Compound & Symmetry & System & Theory & Remark & Volume per atom [A^3/atom] & measured \\
\hline
monoclinic ordered WS$_{1.25}$Se$_{0.75}$ & No. 6 & Pm order with 45% unlike pairs & PBE+D3(BJ) & - & 18.4 & - \\
Nb6WC2N5 & P3m1 & +0.5% biaxial strain in the (0001) plane & MACE-MPA-0 (machine-learned potential) & - & 11.0 & - \\
orthorhombic TlGaTi$_2$S$_6$ & No. 25 & -1% uniaxial strain along [100] & PBEsol & - & 22.8 & - \\
trigonal ordered In$_{0.5}$Ga$_{0.5}$Sb & No. 156 & -2.4% biaxial strain in the (10-10) plane & LDA & - & 29.8 & - \\
trigonal Sn$_2$GeSe$_6$ & No. 162 & at 4.5 GPa & LDA & - & 22.2 & - \\
hexagonal niobium phosphide (NbP) & No. 187 & - & PBEsol & - & 15.6 & - \\
trigonal InGa$_3$N$_3$Sb & No. 156 & -1.5% biaxial strain in the (0001) plane & GFN1-xTB (tight binding) & - & 15.2 & - \\
hexagonal WC & P-6m2 & - & PBEsol & - & 10.3 & volume = 10.38 Å³/atom (300 K, diffraction) \\
hexagonal Li$_4$Sr & No. 194 & - & PBE & - & 27.5 & - \\
orthorhombic Pb$_5$MgS$_4$Se$_2$ & No. 38 & - & LDA & - & 24.8 & - \\
Mo2SSe3 & P-3m1 & P-3m1 order with 20% unlike pairs & GFN1-xTB (tight binding) & doubtful: it relaxed to a cell whose proportions differ from the given one's by over 8% & 19.6 & - \\
tetragonal FeTe & P4/nmm & - & LDA & doubtful: the cells may be in different spin or electronic states, so their differences needn't come from the stated change & 20.0 & FeTe (P63/mmc): volume = 17.67 Å³/atom (diffraction) \\
tetragonal SrTiRu$_2$Si$_2$ & No. 99 & - & PBE & - & 20.3 & - \\
Mg3ZnO4 & Imm2 & -1% uniaxial strain along [100] & rigid-ion Morse (force field) & - & 11.1 & - \\
hexagonal Cu$_5$Sn & No. 187 & - & MACE-MPA-0 (machine-learned potential) & - & 14.8 & - \\
monoclinic HfIr$_2$NiSi$_4$ & No. 6 & +0.8% biaxial strain in the (010) plane & PET-MAD-S 1.6 (machine-learned potential) & - & 14.6 & - \\
monoclinic AlAg & No. 12 & +0.5% biaxial strain in the (100) plane & PET-MAD-S 1.6 (machine-learned potential) & - & 16.5 & unstrained AlAg (R-3m): volume = 17.18 Å³/atom (diffraction) \\
orthorhombic Ti$_3$MoN$_2$ & No. 44 & -0.75% uniaxial strain along [010] & r²SCAN & - & 12.4 & - \\
orthorhombic ZrGe$_2$SiO$_8$ & No. 44 & - & SevenNet-l3i5+D3(BJ) (machine-learned potential) & - & 10.0 & - \\
rhombohedral Zr$_2$PtNiSn$_2$ & No. 160 & +1.5% uniaxial strain along [1-100] & PET-MAD-S 1.6 (machine-learned potential) & - & 20.5 & - \\
orthorhombic Cs$_2$PbO$_3$ & No. 36 & - & vdW-DF-cx & - & 22.4 & - \\
NbW2MoS8 & P-6m2 & - & rVV10 & - & 18.9 & - \\
orthorhombic HfNb$_2$TiO$_8$ & No. 25 & - & SevenNet-l3i5 (machine-learned potential) & - & 11.0 & - \\
tetragonal bismuth oxyselenide (Bi$_2$O$_2$Se) & No. 139 & -1.6% biaxial strain in the (001) plane & PBEsol & - & 17.9 & unstrained Bi2O2Se (I4/mmm): volume = 18.49 Å³/atom (diffraction) \\